Calculated properties

1. monoclinic NiP2 (C2/c): rVV10 V/N 15 A^3/atom; vs experimental value: volume 14.59 Å³/atom (diffraction)
2. cadmium(II) chloride (R$\bar{3}$m, rhombohedral): hybrid DFT (HSE06) (remark: without LO-TO splitting) top zone-centre optical mode 215 1/cm
3. Ba$_{2}$YInSe$_{5}$ (Cmc2$_{1}$, orthorhombic), geometry: r2SCAN-rVV10: G0W0 from PBE calculated smallest direct band-gap energy E$_{g}$,dir 2.25 eV; vs experimental value: band gap 2.31 eV (powder, diffuse reflectance)
4. CsCl-type caesium bromide: r²SCAN0 E$_{form}$ -2.1 eV per atom; vs experimental value: formation enthalpy -405.8 kJ/mol (298 K)
5. Magnéli phase V$_{5}$O$_{9}$ (P$\bar{1}$, triclinic): hybrid DFT (HSE06) local spin moment on V 1.52 μ_B
6. calcium iridate (Cmcm, orthorhombic): AM05 isotropic modulus of rigidity 71.6 GPa, isotropic Young's modulus 188 GPa, ν (polycrystalline) 0.315, C11 382 GPa, C12 97.4 GPa, C13 70.7 GPa
7. TiCoSn (F-43m): AM05 V/N 17 A^3/atom; vs experimental value: volume 17.97 Å³/atom (diffraction)
8. arsenic(III) iodide (R$\bar{3}$, rhombohedral), geometry: r2SCAN-rVV10: CAM-B3LYP calculated smallest direct band-gap energy E$_{g}$,dir 5.41 eV
9. CdSc$_{2}$S$_{4}$ thiospinel: rev-vdW-DF2 calculated E$_{g}$ 0.9 eV; vs experimental value: band gap 2.3 eV (spinel)
10. CsBiGeS$_{4}$ (P2$_{1}$/c, monoclinic): optB86b-vdW V/N 28 A^3/atom; vs experimental value: volume 28.72 Å³/atom (153 K, diffraction)
11. orthorhombic ZnGeN2 (Pna21): DFT (PBE) E$_{form}$ -0.2 eV per atom
12. zinc-blende boron monophosphide: PBE+D3 bulk modulus B 170 GPa; vs experimental value: bulk modulus 172 GPa
13. Ba2V2Te2O11 (P21/m): revPBE+D3 a 7.512 Å, unit-cell parameter b 7.715 Å, unit-cell edge length c 9.623 Å, β angle 93.82 degrees
14. Sr$_{2}$(VO)$_{3}$(SeO$_{3}$)$_{5}$ (Pnma, orthorhombic): revPBE+D3 V/N 14 A^3/atom; vs experimental value: volume 14.57 Å³/atom (293 K, diffraction)
15. alpha-dimanganese trioxide (Pbca, orthorhombic): r²SCAN+D4 local spin moment on Mn 3.29 μ_B; vs experimental value: ordered moment 4.2 μB (for Mn, 2 K, neutron powder diffraction)
16. cubic perovskite potassium tantalum oxide, r²SCAN-relaxed geometry: TASK calculated smallest direct band-gap energy E$_{g}$,dir 3.84 eV; vs experimental value: smallest direct gap 4.35 eV (single crystal, spectroscopic ellipsometry)
17. Rb$_{3}$Ta$_{2}$AsS$_{11}$ (Cc, monoclinic): hybrid DFT (HSE06) a 14.636 Å, unit-cell parameter b 13.391 Å, unit-cell edge length c 9.859 Å, β angle 97.90 degrees
18. vanadyl molybdate (P4/n, tetragonal): r²SCAN+D3 (remark: D3 may have made this false) local spin moment on V 0.61 μ_B; vs experimental value: ordered moment 0.41 μB (for V, 2 K, neutron powder diffraction)
19. potassium fluoride (Fm$\bar{3}$m, cubic): DFT (LDA) optical permittivity ε$_{opt}$ 2.10; vs experimental value: electronic permittivity 1.85 (square of refractive index)
20. AlB2-type manganese diboride: DFT (PBE) a 2.998 Å, unit-cell edge length c 2.950 Å; vs experimental value: a = 3.009, c = 3.039 Å
21. marcasite-type OsP2 (Pnnm): HSEsol V/N 14 A^3/atom; vs experimental value: volume 14.64 Å³/atom (diffraction)
22. indium(III) fluoride (R$\bar{3}$c, rhombohedral): AM05 calculated E$_{g}$ 4.2 eV; vs experimental value: band gap 8.2 eV
23. PrAlO3 (R-3c): revTPSS E$_{form}$ -3.4 eV per atom
24. HgTe (F-43m): DFT (PBE) a 6.650 Å; vs experimental value: a = 6.46 Å (coloradoite, cubic)
25. danburite (CaSi$_{2}$B$_{2}$O$_{8}$): PBE0 calculated E$_{g}$ 8.4 eV
26. kesterite CZGS: HSE06+D3 E$_{form}$ -0.6 eV per atom
27. RuO2 (P42/mnm): rVV10 E$_{form}$ -1.2 eV per atom; vs experimental value: formation enthalpy -72.8 kcal/mol (298 K)
28. Cs2TeI6 (Fm-3m): revPBE+D3 a 11.746 Å; vs experimental value: a = 11.709 Å (300 K, time-of-flight neutron powder diffraction)
29. Rb$_{2}$CuVS$_{4}$ (Fddd, orthorhombic): B3LYP calculated E$_{g}$ 2.7 eV
30. BaHgS$_{2}$ (Pmc2$_{1}$, orthorhombic): B3LYP calculated E$_{g}$ 2.3 eV
31. europium hexaboride (Pm$\bar{3}$m, cubic): r²SCAN0 bulk modulus B 158 GPa; vs experimental value: bulk modulus 167 GPa (200 K, from elastic constants)
32. K$_{3}$GdF$_{6}$ (P2$_{1}$/c, monoclinic): vdW-DF-cx E$_{form}$ -3.4 eV per atom